Simulation summary

tetragonal GaScN2 (P4/mmm, tetragonal), lattice fixed to that of ScAlN2 by DFT-PBE -> isotropic shear modulus μ (Hill approximation) 156.9 GPa, Young's modulus E in the Hill approximation 388.0 GPa, c11 477.5 GPa, c12 109.5 GPa, c13 153.7 GPa, c33 419.6 GPa
monoclinic MoW3Te8 (Pm, monoclinic) by PBE+D3(BJ) -> minimum first-shell distance around Te 2.698 Å, distance from Te to its farthest first-shell neighbor 2.810 Å
orthorhombic Ti2LaKO6 (Pmm2, orthorhombic), sheared by +1.8% between the [001] and [010] axes by DFT-PBEsol -> calculated direct gap E_g,dir 2.003 eV
tetragonal ScAgSe2 (I41/amd, tetragonal) by DFT-PBE -> E_f -1.03 eV atom⁻¹
cubic Mn4CuZnO8 (F-43m, cubic) by MACE-MPA-0 (machine-learned potential) -> lowest zone-center optical phonon frequency (negative if imaginary) -283.6 1/cm
tetragonal NiWGe (P4/nmm, tetragonal) by DFT-PBE -> electronic DOS in a window of about ±0.2 eV centered on the Fermi energy 0.376 states/eV per atom
RuCuAl (F-43m), -1.5% biaxial strain in the (111) plane by vdW-DF2 (remark: without LO-TO splitting) -> highest Γ-point phonon frequency 257 1/cm
lacunar spinel AlV4S8 (F-43m, cubic), sheared by +2.25% between the [001] and [110] axes by DFT-PBE -> magnetic moment per atom 0.38 μB/atom
In3GaAs4 (P-43m) by DFT-PBE -> E_f -0.25 eV atom⁻¹
orthorhombic Li3GeC2 (Imm2, orthorhombic) by DFT-PBE -> atomic volume 15.4 Å³/atom
tetragonal Zn2STe (P-4m2, tetragonal), -2.25% biaxial strain parallel to (110), zero out-of-plane strain by rev-vdW-DF2 -> CBM effective mass 0.11 mₑ
rhombohedral BiCuSe2 (R3m, rhombohedral) by DFT-PBE -> atomic volume 27.6 Å³/atom
orthorhombic TiHfPb2O6 (Pmm2, orthorhombic), under biaxial strain of +2.4% in the (001) plane by DFT-PBEsol -> strain energy E_s 11.19 meV atom⁻¹, average in-plane normal stress (+ tensile, − compressive) 5.798 GPa
hexagonal Sn2Sr (P6/mmm, hexagonal) by PBEsol+D3(BJ) (remark: doubtful) -> average v_F 6.672 10⁵ m/s
orthorhombic GeSi5 (Pmma, orthorhombic), -2.4% [010] uniaxial strain, lateral dimensions fixed by DFT-PBEsol (remark: doubtful: the gap is so narrow that the bands may be inverted) -> hole effective mass (harmonic mean over directions) 0.201 mₑ
trigonal Al3PAs2 (P3m1, trigonal), +1% biaxial strain parallel to (0001), zero out-of-plane strain by GFN1-xTB (tight binding) -> strain energy E_s 2.158 meV atom⁻¹, average in-plane normal stress (+ tensile, − compressive) 1.558 GPa
trigonal Mg2Sb2O5 (P-3m1, trigonal) by DFT (LDA) -> calculated band-gap energy 0.99 eV
cubic InAg2Mg (Fm-3m, cubic) by PBEsol+D3(BJ) -> electronic DOS in a window of about ±0.2 eV centered on the Fermi energy 0.197 states/eV per atom, average v_F 14.21 10⁵ m/s
orthorhombic MoW2Si6 (C222, orthorhombic), +1.5% biaxial strain parallel to (001), zero out-of-plane strain by DFT-PBEsol -> lowest zone-center optical phonon frequency (negative if imaginary) 151.0 1/cm
In8Te2Se5S, freestanding sheet, in-plane uniaxial ε = +1.5%, ⊥ shortest lattice translation by HSE06@PBE -> calculated band-gap energy 2.13 eV
orthorhombic WHfO5 (Pmc21, orthorhombic) by WC -> hole effective mass (harmonic mean over directions) 2.522 mₑ
monoclinic PtMoTi2Si4 (Pm, monoclinic), under 4 GPa by DFT-PBEsol -> electronic DOS in a window of about ±0.2 eV centered on the Fermi energy 0.465 states/eV per atom
zinc-blende ZnSe (F-43m), at 3 GPa by PET-MAD-S 1.6 (machine-learned potential) -> atomic volume 21.7 Å³/atom [lab value: ZnSe (F-43m) at ambient pressure: volume 22.76 Å³/atom (diffraction)]
tetragonal Ag2Ta (I4/mmm, tetragonal), under 9 GPa by DFT-PBEsol -> electronic DOS in a window of about ±0.2 eV centered on the Fermi energy 0.630 states/eV per atom, average v_F 6.344 10⁵ m/s
orthorhombic PbSc2Te4 (Pnma, orthorhombic) by PET-OMAD-S (machine-learned potential) -> E_f -0.96 eV atom⁻¹
tetragonal NiHgAs (P4/nmm, tetragonal), under 1.5 GPa by DFT-PBE (remark: doubtful) -> electronic DOS in a window of about ±0.2 eV centered on the Fermi energy 0.592 states/eV per atom
α-PbO2-type tin dioxide by DFT-r2SCAN -> length of lattice vector a 4.739 Å, lattice parameter b 5.754 Å, c-axis lattice parameter 5.248 Å, ρ 6.996 g/cm³, ⟨d_NN⟩ 2.038 Å [lab value: a = 4.714, b = 5.727, c = 5.214 Å (powder, X-ray diffraction, on the paper's own axes); SnO2 (P42/mnm): density 6.95 g/cm³ (298 K)]
CaMgAsBr (Pmm2), on the lattice of CaMgAsI by DFT-PBEsol -> lowest zone-center optical phonon frequency (negative if imaginary) -43.15 1/cm
trigonal Bi4PbTe7 (P-3m1, trigonal) by rev-vdW-DF2 -> ρ 7.732 g/cm³, ⟨d_NN⟩ 3.142 Å, length of lattice vector a 4.453 Å, c-axis lattice parameter 24.22 Å, mean distance between the lead site and the 6 closest atoms 3.234 Å [lab value: density 7.94 g/cm³ (kochkarite, measured specific gravity, natural mineral), a = 4.416 Å (kochkarite)]
GaAl3As4 (Cm), +3% shear strain between [001] and [010] by DFT (LDA) (remark: without LO-TO splitting) -> highest Γ-point phonon frequency 380 1/cm
1T-niobium ditelluride (P-3m1, trigonal) by PBE+D3(BJ) -> length of lattice vector a 3.634 Å, c-axis lattice parameter 6.584 Å, ρ 7.675 g/cm³, ⟨d_NN⟩ 2.789 Å [lab value: NbTe2 (P-3m1): a = 3.66 Å (nanostructure); NbTe2 (hexagonal): density 7.62 g/cm³]
monoclinic Cd7SSe2Te4 (Cm, monoclinic), under biaxial strain of +1.6% in the (001) plane by DFT-PBE -> atomic volume 33.1 Å³/atom